First-principles data

Task: estimate the r2SCAN+rVV10 result for NbReO₆ (I4, tetragonal).
Answer: computed band gap 1.24 eV

Q: What does r2SCAN+rVV10 give for Zn3AsCl3 (P-3m1)?
A: The computed band gap is 2.41 eV.

Task: estimate the GW (G₀W₀@r2SCAN) result for LiBe₃AlS₅ (P1, triclinic).
Answer: computed band gap 4.99 eV

Task: estimate the HSE06+D3 result for ZrCl2 (P-6m2).
Answer: computed band gap 1.31 eV

Q: What does DFT-HSE06 give for NaLi₃Zr₂N₄ (P3̄m1, trigonal)?
A: The computed band gap is 2.63 eV.

Task: estimate the DFT-HSE06 result for vacancy-ordered double perovskite Rb₂TeCl₆.
Answer: computed band gap 3.21 eV
Experimentally, it has an optical gap of 2.38 eV (300 K, diffuse reflectance).

Task: estimate the DFT-HSE06 result for Ca(N₃)₂ (Fddd, orthorhombic).
Answer: computed band gap 4.78 eV

Q: What does DFT-HSE06 give for Na₃CdTcO₆ (C2, monoclinic)?
A: The computed band gap is 2.17 eV.

Q: What does DFT-r2SCAN give for LiAgAl₂ (P4/mmm, tetragonal)?
A: The computed band gap is 0.00 eV.

Task: estimate the DFT-HSE06 result for Cu2AlBSe4 (I-42m).
Answer: computed band gap 1.70 eV

Q: What does DFT-HSE06 give for La2YNb3O12 (C2/c)?
A: The computed band gap is 5.30 eV.

Task: estimate the DFT-r2SCAN result for Na₂TaSbO₆ (P2₁/c, monoclinic).
Answer: computed band gap 3.73 eV

Q: What does DFT-r2SCAN give for Na3Hg5Sb (P63/mcm)?
A: The computed band gap is 0.00 eV.

Task: estimate the DFT-HSE06 result for BaPbBr₂F₂ (P4mm, tetragonal).
Answer: computed band gap 4.37 eV

Q: What does r2SCAN+rVV10 give for Mg₃NbON₃ (Pm3̄m, cubic)?
A: The computed band gap is 0.33 eV.

Task: estimate the DFT-HSE06 result for PtSnSe (Pca2₁, orthorhombic).
Answer: computed band gap 0.64 eV

Task: estimate the DFT-HSE06 result for PbInCl3 (R3c).
Answer: computed band gap 3.27 eV

Task: estimate the DFT-HSE06 result for Cs₄AuSb (Cmcm, orthorhombic).
Answer: computed band gap 0.55 eV

Task: estimate the DFT-r2SCAN result for Rb₂PdO₂ (I4/mmm, tetragonal).
Answer: computed band gap 0.76 eV

Q: What does DD-r2SCANH with spin-orbit coupling give for NaTlO (P2₁/m, monoclinic)?
A: The computed band gap is 2.23 eV.

Q: What does r2SCAN+rVV10 give for RbNaTeCl₆ (P312, trigonal)?
A: The computed band gap is 3.33 eV.

Q: What does DFT-HSE06 give for KSmHf2O6 (Pmn21) (remark: 4f levels left out)?
A: The computed band gap is 5.93 eV.

Task: estimate the G0W0 with spin-orbit coupling result for Li₅NCl₂ (R3̄m, rhombohedral).
Answer: computed band gap 3.95 eV

Q: What does DFT-PBE give for SrAgP (P6₃/mmc, hexagonal)?
A: The computed band gap is 0.11 eV.